Calculated properties

| formula | space group | case | method | remark | result | lab value |
|---|---|---|---|---|---|---|
| molybdenum phosphide | Fm-3m | - | LDA | - | V/N 14.5 Å3/atom | MoP (P-6m2): volume 14.35 Å³/atom (diffraction) |
| TaNbC2 | P-6 | - | PBEsol | - | C33 523.6 GPa; C44 131.8 GPa; VRH Poisson's ratio 0.352; isotropic aggregate VP 6.027 km/s; transverse elastic wave velocity in the polycrystal 2.880 km/s; θD^el 422.0 K | - |
| Mg1 Pt1 Rh1 Sc1 | F-43m | - | HSE06 | - | lowest optical phonon frequency at Γ (imaginary shown as negative) 138.9 cm^-1 | - |
| Ni2 Ru3 | R-3m | on the lattice of Ni2Cu3 | LDA | - | density of states within about 0.2 eV of the Fermi energy 1.260 states/eV per atom | - |
| Cl1 H1 Te1 Zr1 | R3m | - | r2SCAN+D3(BJ) | - | V/N 19.9 Å3/atom | - |
| Cr2 O8 W1 | P-3m1 | on the lattice of WMo2O8 | HSE06 | - | calculated bandgap 0.00 eV | - |
| Al2 As1 P1 Si2 | Cm | - | r2SCAN+D3(BJ) | - | hole effective mass (harmonic mean over directions) 0.279 m0; mixing energy relative to AlSiP and AlSiAs in the P3m1 structure 1.232 meV/atom | - |
| lead(IV) sulfide | I4/mcm | +2.4% uniaxial strain along [100] | r2SCAN+SOC | - | V/N 23.9 Å3/atom | - |
| Ba2 Cd1 O6 Zn3 | C2 | - | PBEsol | doubtful | orientationally averaged electronic relative permittivity εr,∞ 5.061; long-wavelength index of refraction (isotropic average) 2.250 | - |
| Cu2 Sc1 Sn3 | P6/mmm | on the lattice of ScCu2Al3 | r²SCAN | - | lowest optical phonon frequency at Γ (imaginary shown as negative) -136.3 cm^-1 | - |
| In5P4Sb | Cm | +3% uniaxial strain along [100], other dimensions held | Hartree-Fock | - | E(ε) − E(0) 10.42 meV/atom; tension-positive uniaxial stress 3.880 GPa | - |
| L12 Mn3Ge | Pm-3m | - | HSE06 | doubtful; without LO-TO splitting | top zone-centre optical mode 225 cm^-1 | - |